First-principles data

Within PET-OMAD-S+D3(BJ) (machine-learned potential), W4S7Se in Pm is found to have a cell volume per atom of 17 Å³ per atom.
Bi5Sb3 in R3m, no. 160 (at 1.5 GPa) was studied in PBE+rVV10L, where its cell volume per atom equals 33 Å³ per atom.
Within DFT (PBEsol), Zn3SSe2 in Immm, no. 71 is found to have a cell volume per atom of 17 Å³ per atom.
wolframite indium orthotantalate in P2/c, no. 13 was studied in DFT (r2SCAN), where its cell volume per atom equals 12 Å³ per atom. Experimentally, it has a volume of 11.98 Å³/atom (diffraction).
WMoCo6 in P-6m2 (at 2.5 GPa) was studied in DFT (PBEsol), where its cell volume per atom equals 11 Å³ per atom.
Within SevenNet-0 (machine-learned potential), CoNiSi4 in P4/mmm, no. 123 (+1.5% biaxial strain in the (001) plane) is found to have a cell volume per atom of 13 Å³ per atom.
L10 MnGa in P4/mmm, no. 123 was studied in r2SCAN+rVV10, where its cell volume per atom equals 13 Å³ per atom.
Within DFT (PBEsol), hcp palladium (at 6 GPa) is found to have a cell volume per atom of 14 Å³ per atom. When Pd (Fm-3m) at ambient pressure is measured, the volume is 14.75 Å³/atom (diffraction).
ScGaN2 in P-4m2 was studied in DFT (PBEsol), where its cell volume per atom equals 13 Å³ per atom.
ZrSi3O8 in Pm was studied in DFT (PBEsol), where its cell volume per atom equals 14 Å³ per atom.
Sr2ZrHfO6 in P4/mbm was studied in DFT (PBE), where its cell volume per atom equals 14 Å³ per atom.
Within DFT (r2SCAN), GeSi3 in P2_1/m, no. 11 (at 3 GPa) is found to have a cell volume per atom of 20 Å³ per atom.
manganese silicon nitride in Cm, no. 8 was studied in DFT (PBEsol), where its cell volume per atom equals 9 Å³ per atom. Experiment gives MnSiN2 (Pna21) a volume of 10.83 Å³/atom (diffraction).
Pb2SnSeTe2 in Cm, no. 8 (-2.25% biaxial strain in the (100) plane) was studied in DFT (PBEsol), where its cell volume per atom equals 30 Å³ per atom.
Within MACE-MPA-0 (machine-learned potential), rock-salt YAs in Fm-3m is found to have a cell volume per atom of 25 Å³ per atom. Experiment gives YAs (Fm-3m) a volume of 24.21 Å³/atom (diffraction).
Within MACE-MPA-0+D3(BJ) (machine-learned potential), rock-salt calcium monotelluride is found to have a cell volume per atom of 31 Å³ per atom. When it is measured, the volume is 31.93 Å³/atom (diffraction).
Within DFT (PBE), potassium tetrafluoropalladate(II) in I4/mmm, no. 139 (-1% biaxial strain in the (001) plane) is found to have a cell volume per atom of 18 Å³ per atom.
Within DFT (PBEsol), B2 ScRu (+2% biaxial strain in the (111) plane) is found to have a cell volume per atom of 16 Å³ per atom. Measurements on unstrained ScRu (Pm-3m) find a volume of 16.43 Å³/atom (diffraction).
Within MACE-MPA-0 (machine-learned potential), Pb2CuCdO4 in P4/mmm is found to have a cell volume per atom of 17 Å³ per atom.
GaVS4 in Cmmm (at 5 GPa) was studied in DFT (PBEsol), where its cell volume per atom equals 18 Å³ per atom.
B20 RuGe in P213 was studied in SCAN, where its cell volume per atom equals 14 Å³ per atom.
Gd3Au2HgGa8 in Immm was studied in PBE+U, where its cell volume per atom equals 20 Å³ per atom.
InGaPAs in I2_12_12_1, no. 24 (-1.5% uniaxial strain along [010]) was studied in SevenNet-0 (machine-learned potential), where its cell volume per atom equals 25 Å³ per atom.
Within vdW-DF-cx, MgHgSe2 in P3m1 (-1.5% uniaxial strain along [1-100]) is found to have a cell volume per atom of 29 Å³ per atom.
Within DFT (LDA), TaMnIrAl in F-43m, no. 216 is found to have a cell volume per atom of 14 Å³ per atom.
Within MACE-MPA-0 (machine-learned potential), Re3Ir in I4/mmm is found to have a cell volume per atom of 15 Å³ per atom.
HgCdSTe in R3m was studied in DFT (PBE), where its cell volume per atom equals 31 Å³ per atom.
Within PBE+D3(BJ), TaReS2Se2 in R3m, no. 160 is found to have a cell volume per atom of 19 Å³ per atom.
K4PbTe3 in I4/mcm, no. 140 was studied in DFT (PBEsol), where its cell volume per atom equals 35 Å³ per atom.
Within PBE+U, Rb2Ca2FeO4 in C2/m is found to have a cell volume per atom of 19 Å³ per atom.
HfTiNbN3 in I4mm, no. 107 was studied in DFT (PBE), where its cell volume per atom equals 11 Å³ per atom.
IrSi in F-43m (at 12 GPa) was studied in PBE+SOC, where its cell volume per atom equals 18 Å³ per atom. Experimentally, IrSi (Pnma) at ambient pressure has a volume of 13.99 Å³/atom (diffraction).